Calculated properties

hybrid DFT (HSE06) run on SrP3 in C2/m, #12 finished: calculated bandgap energy = 1.16 eV
DFT (r2SCAN) run on Cu2ZnSiS4 in Pc, +2% uniaxial strain along [100] finished: volume per atom = 18.1 Å³ per atom [expt.: unstrained Cu2ZnSiS4 (Pmn21): volume = 18.26 Å³/atom (296 K, diffraction)]
r2SCAN+D3(BJ)-ATM run on ZrSrAs2O8 in C2/m, #12 (remark: doubtful) finished: hole effective mass mh* harmonically averaged over directions = 4.519 mₑ
DFT (r2SCAN) run on Al5Rh4Ru in P4/m, #83 finished: ab-plane electron-phonon resistivity at 300 K = 2.951 micro-ohm cm, c-axis electron-phonon resistivity at 300 K = 3.421 micro-ohm cm, λep = 0.054, electron mean free path (EMFP) at 300 K = 78.99 nm